DFT results

Within DFT (PBE), MgGd₂Ge₂ [P4/mbm, no. 127] (under uniaxial strain of +1.5% in the [001] direction, other dimensions fixed) is found to have a largest on-site spin moment of 6.812 μ_B, an E(ε) − E(0) of 1.786 meV/atom and an axial stress under uniaxial loading (tensile positive) of 1.775 GPa. Mg₂Gd₂AlSi₄ [Cmce, no. 64] was studied in PBE+U, where its largest on-site spin moment equals 6.910 μ_B. Within DFT (PBE), Fe₂NiAu₃ [Fd3̄m, no. 227] is found to have a largest on-site spin moment of 2.770 μ_B. RbEu₂Nb₃O₁₀ [P4/mmm, no. 123] was studied in PBE+U, where its largest on-site spin moment equals 6.680 μ_B. Ba3LaNiO6 [R-3c] was studied in r2SCAN meta-GGA, where its largest on-site spin moment equals 1.120 μ_B. Within PBE+U, Zn₂CrGaO₅ [P6₃/mmc, no. 194] is found to have a largest on-site spin moment of 3.040 μ_B. EuPd4B4 [P42/n] was studied in PBE+U, where its largest on-site spin moment equals 6.690 μ_B. ordered Cd₀.₅Hg₀.₅MnS₂ [P3m1, no. 156] (in the unit cell of CdHgZn₂S₄) was studied in optB88-vdW, where its largest on-site spin moment equals 4.608 μ_B. Within DFT (PBE), NaNdO₂ [I4₁/amd, no. 141] (in the unit cell of NaGdO₂) is found to have a largest on-site spin moment of 2.889 μ_B. H4FeMnO4 [P2/m] was studied in optB86b-vdW (remark: not the ground state), where its largest on-site spin moment equals 4.498 μ_B. CuFeF₄ [Cmmm, no. 65] was studied in rSCAN, where its largest on-site spin moment equals 4.002 μ_B. Fe3SeO6 [R3] (on the lattice of Fe3SO6) was studied in r2SCAN meta-GGA, where its largest on-site spin moment equals 3.898 μ_B. Ba₃V₂Ge₄O₁₄ [C2, no. 5] was studied in PBE+U, where its largest on-site spin moment equals 1.870 μ_B. SrMnFeF₇ [C2, no. 5] was studied in r2SCAN meta-GGA, where its largest on-site spin moment equals 4.550 μ_B. Within PBE+U, EuTa₂Nb₄O₁₆ [Amm2, no. 38] is found to have a largest on-site spin moment of 6.690 μ_B. Within r2SCAN meta-GGA, CuAlCr4S8 [F-43m] (-1.5% biaxial strain in the (001) plane) is found to have a largest on-site spin moment of 2.740 μ_B. Experimentally, unstrained CuAlCr4S8 (F-43m) has an ordered moment of 2.2 μB (for Cr, 2 K, powder neutron diffraction). Rb₂FeSe₂O₆ [R3̄m, no. 166] was studied in r2SCAN meta-GGA, where its largest on-site spin moment equals 3.660 μ_B. Li2CoCl4 [Cmmm] was studied in DFT-LDA, where its largest on-site spin moment equals 2.465 μ_B. Measurements on it find an ordered moment of 2.19 μB (low temperature orthorhombic, for Co, 3.5 K, neutron powder diffraction). Within PBE+U, Li2ZnFeF7 [Ima2] is found to have a largest on-site spin moment of 4.430 μ_B. Within DFT-LDA, CrVO4-type FeVO₄ (sheared by +2.25% between the [010] and [001] axes) is found to have a largest on-site spin moment of 3.607 μ_B, an E(ε) − E(0) of -1.137 meV/atom and a shearing stress (τ) of 1.320 GPa. When unstrained FeVO4 (P-1) is measured, the ordered moment is 4.51 μB (for Fe, the largest of three sites, along the ellipse's major axis, at 2 K, by neutron diffraction). Na₄MgNi₃F₁₂ [Cmmm, no. 65] was studied in PBE+U, where its largest on-site spin moment equals 1.850 μ_B. Within DFT (PBE), ordered NaMnAs₀.₅Sb₀.₅ [P4mm, no. 99] is found to have a largest on-site spin moment of 3.379 μ_B. Li2Ni2SnO6 [Cmce] was studied in PBE+U, where its largest on-site spin moment equals 1.180 μ_B. Within PBE0, MnNiF₄ [Cmmm, no. 65] (under uniaxial strain of -2.4% in the [100] direction) is found to have a largest on-site spin moment of 4.619 μ_B. CuFeZr₂F₁₁ [C2/m, no. 12] was studied in PBE+U, where its largest on-site spin moment equals 3.800 μ_B. Within DFT (PBE), LaV₂GeSi [Imma, no. 74] is found to have a largest on-site spin moment of 0.000 μ_B. K2MgVF7 [Imma] was studied in r2SCAN meta-GGA, where its largest on-site spin moment equals 1.860 μ_B. rhombohedral BiFeO3 [R3c] (-1.5% biaxial strain in the (0001) plane) was studied in PBE+U, where its largest on-site spin moment equals 4.053 μ_B. Measurements on unstrained BiFeO3 (perovskite, R3c) find an ordered moment of 3.7 μB (for Fe, neutron diffraction). Within PBE+U, Rb₆TiVO₇ [Pc, no. 7] is found to have a largest on-site spin moment of 0.950 μ_B. K₂Ti₂MnO₇ [P2₁2₁2, no. 18] was studied in r2SCAN meta-GGA, where its largest on-site spin moment equals 2.730 μ_B. HgMnSeTe [P3m1, no. 156] was studied in DFT (PBE), where its largest on-site spin moment equals 4.280 μ_B. VBrCl [Cm, no. 8] (under uniaxial strain of -0.5% in the [100] direction) was studied in PBE+D3(BJ), where its largest on-site spin moment equals 2.318 μ_B, its E(ε) − E(0) equals 0.090 meV/atom and its axial stress under uniaxial loading (tensile positive) equals -0.261 GPa.